Crystal	Symmetry	Method	Remark	Result	measured
CsSnSeS2	P-1	r²SCAN+rVV10	-	computed least direct gap 1.99 eV; computed band gap with spin-orbit coupling 1.78 eV	-
RhAt3	C2/m	HSE06	-	computed least direct gap 1.49 eV; computed band gap with spin-orbit coupling 0.11 eV; computed least direct gap with spin-orbit coupling 0.50 eV	-
Gd2ZrO5	Cmcm	HSE06	-	computed least direct gap 5.59 eV	-
Pu2KF11	Ibam	r²SCAN+U	-	computed least direct gap 2.27 eV; computed band gap with spin-orbit coupling 2.21 eV	-
In2PtK2O6	C2/m	r2SCAN	-	computed least direct gap 2.96 eV; computed band gap with spin-orbit coupling 2.57 eV	-
BiBaBS4	C2/m	HSE06	-	computed least direct gap 2.92 eV; computed band gap with spin-orbit coupling 2.46 eV; computed least direct gap with spin-orbit coupling 2.66 eV	band gap = 2.34 eV (experimental value quoted from Geng et al.)
TiBaTeO6	P312	HSE06	-	computed least direct gap 4.16 eV; computed band gap with spin-orbit coupling 4.15 eV; computed least direct gap with spin-orbit coupling 4.15 eV	-
VCs2PoSe2	C2/m	HSE06	-	computed least direct gap 1.83 eV; computed band gap with spin-orbit coupling 1.67 eV	-
AlRbSiO4	P6_3	r2SCAN	-	computed least direct gap 5.32 eV	-
Fr2SeCl6	Fm-3m	HSE06	-	computed least direct gap 3.55 eV; computed band gap with spin-orbit coupling 3.34 eV; computed least direct gap with spin-orbit coupling 3.53 eV	-
AuPtAgO4	Imma	HSE06	-	computed least direct gap 1.12 eV; computed band gap with spin-orbit coupling 0.93 eV; computed least direct gap with spin-orbit coupling 1.17 eV	-
Pb3Rb2Cl8	C2/m	HSE06	-	computed least direct gap 4.43 eV; computed band gap with spin-orbit coupling 3.91 eV; computed least direct gap with spin-orbit coupling 3.97 eV	-
RuMg2Na3O6	C2/m	HSE06	-	computed least direct gap 2.98 eV	-
Rb5O2F	Cmcm	HSE06	-	computed least direct gap 1.42 eV; computed band gap with spin-orbit coupling 1.40 eV	-
Ta2Ca3O8	Cmce	r2SCAN	-	computed least direct gap 5.18 eV; computed band gap with spin-orbit coupling 5.18 eV	-
US2Br2	C2/m	HSE06	-	computed least direct gap 2.74 eV	-
Ba2SiSe4	Ama2	HSE06	-	computed least direct gap 3.54 eV; computed band gap with spin-orbit coupling 3.40 eV	-
BiPb2LiO4	Pmmn	HSE06	-	computed least direct gap 2.68 eV; computed band gap with spin-orbit coupling 2.62 eV; computed least direct gap with spin-orbit coupling 2.68 eV	-
RbCs2P2	C2/c	HSE06	-	computed least direct gap 0.52 eV	-
C5H5AgClN3O3	P2_12_12	HSE06	-	computed least direct gap 3.75 eV; computed band gap with spin-orbit coupling 3.70 eV	-
KErSe2	R-3m	HSE06	4f levels left out	computed least direct gap 3.70 eV	-
MnVO4·H2O	C2/c	HSE06	-	computed least direct gap 3.15 eV	-
Mg2AtBr3	P-3m1	HSE06	-	computed least direct gap 4.55 eV; computed band gap with spin-orbit coupling 3.85 eV; computed least direct gap with spin-orbit coupling 3.89 eV	-
Fr2OsF6	P-3m1	HSE06	-	computed least direct gap 2.33 eV	-